Computed values

K2ZnF4 (dipotassium tetrafluorozincate) (space group I4/mmm, tetragonal), (001) face, 13.0 Å thick film; HISS; calculated direct band gap 8.376 eV
Zr2Pd3Te10 (space group P-1, triclinic); MS-B86bl; D(E) averaged from about 0.4 eV below to about 0.4 eV above EF 0.463 states/eV per atom
Ta7Fe6 (space group R-3m, rhombohedral); PBEsol+DMFT; largest local d moment surviving at long times in the paramagnet 0.643 Bohr magnetons; largest instantaneous d-shell magnetic moment 1.883 Bohr magnetons; m*/m_band 1.596
ZrRhAs(110) slab (space group F-43m, cubic), 6.4 Å thick film; r2SCAN+rVV10 (remark: doubtful: it includes the strain energy of another functional's geometry); surface energy γ 2.03 J/m^2
CaPd2GeSi(100) slab (space group I4mm, tetragonal), 6.3 Å thick film; HSE06 hybrid DFT (remark: doubtful); D(E) averaged from about 0.2 eV below to about 0.2 eV above EF 0.497 states/eV per atom
Sc2ZnAl2(100) slab (space group P4/mbm, tetragonal), 13.1 Å thick film; DFT-LDA; D(E) averaged from about 0.2 eV below to about 0.2 eV above EF 0.826 states/eV per atom
V5S4 (space group I4/m, tetragonal); r2SCAN meta-GGA; lattice constant a 8.929 Å; cell length c 3.168 Å [measured: a = 8.988, c = 3.224 Å (diffraction)]
BeCu2Br4 (space group I-42m), (100) surface, 5.6 Å film; r2SCAN meta-GGA; valence band maximum below the vacuum level 5.75 eV
FeMoCo16 (space group C2/m, monoclinic); HISS; magnetic moment 1.88 μ_B/atom
MnRhSi (space group Pnma), Ir substituting for Rh, 1 in 8; PBEsol+DMFT; largest local d moment surviving at long times in the paramagnet 3.464 Bohr magnetons; largest instantaneous d-shell magnetic moment 3.630 Bohr magnetons
BiTaO4 (bismuth orthotantalate) (space group Cm, monoclinic), (010) face, 5.9 Å thick film; r2SCAN meta-GGA; calculated E_gap 3.40 eV [measured: bulk BiTaO4 (P-1): band gap = 2.77 eV (powder, UV-visible diffuse reflectance)]
HfPt5Al (space group P4/mmm), neutral Pt-on-Hf antisite, 28-atom cell, from the pure elements; r2SCAN meta-GGA; formation energy E_f 5.45 eV
SrZn3Ga (space group I4mm, tetragonal); r2SCAN+SOC; D(E) averaged from about 0.4 eV below to about 0.4 eV above EF 0.411 states/eV per atom
Y6In3O2 (space group I4/mmm), (101) surface, 13.7 Å film; HSE06 hybrid DFT; D(E) averaged from about 0.2 eV below to about 0.2 eV above EF 0.436 states/eV per atom
MgBiO3 (space group R-3), (11-20) surface, 11.1 Å film; r2SCAN+D3(BJ)-ATM; calculated direct band gap 1.637 eV
ZrTaW2C4 (space group P-1, triclinic); PET-OMAD-S (machine-learned potential); atomic volume 10.9 Å3/atom
Hf6PtSn (space group Pm-3, cubic), neutral antisite Sn on the Pt sublattice (Sn_Pt), 32-atom supercell, elemental reference states; HSE06 hybrid DFT (remark: doubtful: it includes the strain energy of another functional's geometry); formation energy E_f 0.86 eV
Ba3Ti2PbO9 (space group Amm2, orthorhombic); HSE06 hybrid DFT; calculated largest energy gap near the Fermi level 1.709 eV; calculated energy separation between the highest filled and lowest empty states 1.709 eV
Sc3GaN4 (space group C2/m, monoclinic), substitutional Sn impurity at the Ga site (Sn_Ga), 1 of 4 replaced; r2SCAN meta-GGA; lattice constant a 10.41 Å; lattice parameter b 3.147 Å; cell length c 5.474 Å; avg. dopant–NN distance (6 neighbors) 2.219 Å; per-atom volume change ΔV/V0 1.272 %
AgIn3P2Se2 (space group P-4m2, tetragonal), substitutional Si impurity at the P site (Si_P), 1 of 8 replaced; TM (remark: doubtful: it includes the strain energy of another functional's geometry); substitution energy 1.44 eV
Mg3Mn2SnBr18 (space group P-1, triclinic); r2SCAN meta-GGA; magnetic moment 0.25 μ_B/atom
CrPt6Ga (space group P4/mmm, tetragonal), substitutional Zn impurity at the Ga site (Zn_Ga), 1 of 4 replaced; r2SCAN meta-GGA; substitution energy 0.20 eV
Sn3Ge3Se4Te2 (space group Cm, monoclinic), substitutional As impurity at the Te site (As_Te) (next to 4 Ge and 2 Sn), 1 of 6 replaced; GGA-PBEsol (remark: doubtful); substitution energy 0.52 eV
Sc4Pd5Ag(110) slab (space group P4/mmm, tetragonal), 9.3 Å thick film; GGA-PBEsol; work function Φ 3.88 eV
HfMoPt4Si6 (space group Pm, monoclinic), substitutional Ge impurity at the Si site (Ge_Si) (next to 2 Hf, 2 Mo and 2 Pt), 1 of 12 replaced; HSE06 hybrid DFT; D(E) averaged from about 0.4 eV below to about 0.4 eV above EF 0.219 states/eV per atom
Mn2CoSb (space group F-43m), (110) surface, 6.3 Å film; SCAN+rVV10 (remark: doubtful); work function Φ 4.48 eV
Pt3GeBi5, slab model of the (10-10) surface, roughly 11 angstroms thick, using the ordered phase's crystallographic axes; HISS+SOC (remark: doubtful: this k-mesh is coarse for a metal); work function Φ 4.35 eV
ferroelectric LiTaO3 (space group R3c), Ru substituting for Li, 1 in 8; GGA-PBEsol; calculated largest energy gap near the Fermi level 1.810 eV; calculated energy separation between the highest filled and lowest empty states 0.000 eV [measured: undoped LiTaO3 (R3c): optical gap = 4.64 eV (single crystal, optical absorption)]
Ir4Bi3AsS4 (space group R3, rhombohedral); r2SCAN meta-GGA; bulk modulus 143 GPa
Y2Zn6Ge3(10-10) slab (space group P-62m, hexagonal), 19.4 Å thick film; HSE06 hybrid DFT (remark: doubtful: it includes the strain energy of another functional's geometry); surface energy γ 1.16 J/m^2
TiMo7 (space group P4/mmm, tetragonal), neutral Ti monovacancy (V_Ti), 32-atom cell, Mo-rich growth conditions; HSE06 hybrid DFT (remark: doubtful: it includes the strain energy of another functional's geometry); formation energy E_f 4.20 eV
Ni4Cu3Al(100) slab (space group I4/mmm, tetragonal), 3.6 Å thick film; GGA-PBEsol; surface energy γ 2.24 J/m^2